Calculated properties

Ba2LaNbO6 (C2/m, monoclinic) by HSE06 -> calculated smallest direct gap 4.70 eV, bandgap calculated with spin–orbit coupling (SOC) 4.59 eV
B-tantalum pentoxide by HSE06 -> calculated smallest direct gap 4.94 eV [experimental value: Ta2O5 (Amm2): band gap 4.0 eV (powder, diffuse reflectance)]
Sr3Ga2N4 (Pnna, orthorhombic) by HSE06 -> calculated smallest direct gap 2.76 eV, bandgap calculated with spin–orbit coupling (SOC) 2.76 eV
Mg4CdTe5 (P3m1, trigonal) by HSE06 -> calculated smallest direct gap 2.49 eV, bandgap calculated with spin–orbit coupling (SOC) 2.20 eV
Ca4Bi2O (I4/mmm) by HSE06 -> calculated smallest direct gap 1.76 eV
ZnGa2GeN4 (I-42m) by HSE06 -> calculated smallest direct gap 3.00 eV, density 6.10 g/cc, energy relative to the most stable decomposition products 9 meV atom⁻¹ [experimental value: ZnGa2GeN4 (alloy, P63mc): band gap 3.02 eV]
calcite-type indium borate by r2SCAN+rVV10 -> calculated smallest direct gap 4.09 eV
Sr2PdO3 (Immm) by HSE06 -> calculated smallest direct gap 2.29 eV
La3Au3Sb4 (I-43d) by HSE06 -> calculated smallest direct gap 1.04 eV, bandgap calculated with spin–orbit coupling (SOC) 0.76 eV [experimental value: smallest direct gap 0.7 eV (polycrystal, optical reflectivity), band gap 0.15 eV (polycrystal, optical reflectivity)]
BaSc2O4 (C2/c) by HSE06 -> calculated smallest direct gap 5.60 eV
double perovskite lanthanum zinc titanate by r2SCAN -> calculated smallest direct gap 3.41 eV [experimental value: band gap 3.9 eV (powder, diffuse reflectance)]
AgZn2BO4 (I-42m) by HSE06 -> calculated smallest direct gap 3.11 eV, bandgap calculated with spin–orbit coupling (SOC) 2.09 eV